In the lab, AlH3 (R-3c) shows an optical gap of 3.72 eV (powder, UV-vis diffuse reflectance absorption edge). At the r2SCAN+D3(BJ) level, AlH3 (aluminum hydride) (Immm, #71) shows a calculated energy gap of 2.80 eV.